1. pyrochlore ytterbium titanate: DFT-LDA unit-cell parameter a 9.896 angstrom; vs measured: a = 10.034 Å (293 K, diffraction)
2. millerite (nickel(II) sulfide): RPBE unit-cell parameter a 9.676 angstrom, c 3.172 angstrom; vs measured: a = 9.616, c = 3.152 Å (millerite)
3. tetragonal yttrium nickel borocarbide (YNi2B2C) in I4/mmm, #139: DFT-LDA unit-cell parameter a 3.474 angstrom, c 10.211 angstrom; vs measured: a = 3.526 Å (298 K)
4. triclinic Cs2 In2 O16 Te6 in P-1, #2: DFT (PBEsol) unit-cell parameter a 5.806 angstrom, lattice parameter b 7.799 angstrom, c 11.172 angstrom, angle between the b and c axes 78.56 °, γ 70.90 °